Compound  Space group  Functional  Calculated least direct gap [eV]  measured
Cu2BeSiSe4  Pmn21  HSE06  1.92  -
Al2SiS  I-42d  HSE06  2.15  -
KRuO3  R-3m  HSE06  2.36  -
Sc3CNF2  P2/m  HSE06  0.85  -
Ca3SiO  Pm-3m  HSE06  0.44  Ca3SiO (Pnma): band gap 0.87 eV (powder, diffuse reflectance)
lanthanum nitride (LaN)  P63/mmc  PBE  0.40  -
Al5C3N  P63mc  PBE  1.59  -
CdI2-type titanium dichloride  P-3m1  r2SCAN  0.97  -